DFT results

compound  space group  system  method  volume [A^3/atom]  experiment
Mn3Si2  R-3m  -  GGA-PBEsol  12.2  -
CdGeRb4SnZn  Cm  Cm order with 100% unlike pairs  PET-OMat-S (machine-learned potential)  39.9  -
CaIrGaSn  Cmc21  at 2 GPa  HSE  20.1  -
F6Pb2Zn  I4/mmm  -  SevenNet-l3i5 (machine-learned potential)  14.6  -
ordered PbGe0.75Sn0.25  Amm2  at 1 GPa  LAK  35.3  -
MgTiSi2O7  C2  -  r²SCAN  10.8  -
TeZn  P42/mnm  -  Stillinger-Weber (force field)  31.3  TeZn (F-43m): volume = 28.22 Å³/atom (diffraction)
CuAu-ordered CuInS2  P-4m2  +0.5% uniaxial strain along [110]  r²SCAN  21.2  unstrained CuInS2 (I-42d): volume = 21.04 Å³/atom (diffraction)